LiTaN2 (space group R-3m, No. 166) / r2SCAN / volume per atom: 12.5 A^3/atom
Ca2Co12As7 (space group P-3, No. 147) / PBE / volume per atom: 13.5 A^3/atom
GeSiN2O (space group Cm), -1.5% biaxial strain in the (001) plane / PBE / volume per atom: 12.7 A^3/atom
W2SSe3 (space group P3m1, No. 156), -0.5% axial strain in the [1-100] direction / PBE+D3(BJ) / volume per atom: 19.1 A^3/atom
Pb3HfNb2O9 (space group Cmmm, No. 65) / LDA / volume per atom: 13.3 A^3/atom
SiGe (space group R-3m, No. 166), (11-20)-plane biaxial strain: -1% / Tersoff (force field) / volume per atom: 21.0 A^3/atom
α-bismuth niobate / PBEsol / volume per atom: 14.0 A^3/atom; vs lab value: volume = 13.83 Å³/atom (diffraction)
CdZrCSe (space group P3m1, No. 156), +2% axial strain in the [0001] direction / SevenNet-l3i5 (machine-learned potential) / volume per atom: 24.1 A^3/atom
W2MoSi6 (space group C2/m, No. 12) / SevenNet-l3i5 (machine-learned potential) / volume per atom: 13.7 A^3/atom
ZnIn2 (space group I4/mcm), +1.6% uniaxial strain along [001] / AM05 / volume per atom: 21.8 A^3/atom
Li2Co3NbO8 (space group P63mc, No. 186) / PBE+U / volume per atom: 9.7 A^3/atom
W5GeSi9 (space group Fmm2), -0.8% uniaxial strain along [010] / PET-MAD-S 1.6 (machine-learned potential) / volume per atom: 13.4 A^3/atom
NiAuCu2In2 (space group P-6m2, No. 187) / PBE / volume per atom: 16.6 A^3/atom
MoPt (space group Pm-3m, No. 221) / EAM (force field) / volume per atom: 15.9 A^3/atom
W (tungsten) (space group Im-3m, No. 229) / r2SCAN+rVV10 / volume per atom: 15.8 A^3/atom; vs lab value: volume = 15.85 Å³/atom (298 K, diffraction)
Cd4S3Se (space group Pm, No. 6) / r2SCAN / volume per atom: 26.2 A^3/atom
rock-salt HgS (space group Fm-3m) / PBEsol+D3(BJ)+SOC / volume per atom: 19.6 A^3/atom; vs lab value: HgS (F-43m): volume = 25.05 Å³/atom (diffraction)
Li2PdO2 (space group Immm, No. 71), (100)-plane biaxial strain: +2% / RPBE / volume per atom: 11.5 A^3/atom; vs lab value: unstrained Li2PdO2 (Immm): volume = 10.41 Å³/atom (diffraction)
Sc3InN4 (space group C2/m), C2/m order with 46% unlike pairs / PBEsol / volume per atom: 11.6 A^3/atom
Zn3HgSTe3 (space group P3m1, No. 156) / Stillinger-Weber (force field) / volume per atom: 27.1 A^3/atom
Pb5CdTe6 (space group C2/m, No. 12), +4.5% axial strain in the [010] direction / GFN1-xTB (tight binding) / volume per atom: 30.4 A^3/atom
MnNi (space group Amm2), +1% uniaxial strain along [010] / PET-OMat-S (machine-learned potential) / volume per atom: 10.8 A^3/atom; vs lab value: unstrained MnNi (P4/mmm): volume = 11.89 Å³/atom (diffraction)
SnPt2Se6 (space group P-3m1, No. 164), -1.6% axial strain in the [1-100] direction / PBE+D3(BJ) / volume per atom: 21.6 A^3/atom
SnSiGe2 (space group Cm, No. 8), Cm atomic arrangement with 44% mixed pairs / PBE / volume per atom: 25.8 A^3/atom
Ni3PSn2Cl (space group R3m, No. 160), +2% axial strain in the [11-20] direction / PBE / volume per atom: 17.1 A^3/atom
BaCa3O4 (space group C2/m, No. 12), (010)-plane biaxial strain: -1.5% / PET-OMat-S (machine-learned potential) / volume per atom: 15.9 A^3/atom
CdHg3Se4 (space group P-43m) / LDA / volume per atom: 28.0 A^3/atom
TaNbC (space group P-3m1, No. 164), (11-20)-plane biaxial strain: -0.75% / PET-OMat-S (machine-learned potential) / volume per atom: 14.0 A^3/atom
CuBiS3 (space group R-3c, No. 167), at p = 6 GPa / PET-OMAD-S (machine-learned potential) / volume per atom: 17.9 A^3/atom
Pd6GeSi2 (space group P-6), +2% uniaxial strain along [0001] / SCAN / volume per atom: 14.3 A^3/atom
B1 lithium fluoride, at p = 10 GPa / WC / volume per atom: 7.5 A^3/atom; vs lab value: LiF (Fm-3m) at ambient pressure: volume = 8.17 Å³/atom (diffraction)
TiTaAl6 (space group Cmmm), +1.5% biaxial strain in the (001) plane / EAM (force field) / volume per atom: 17.1 A^3/atom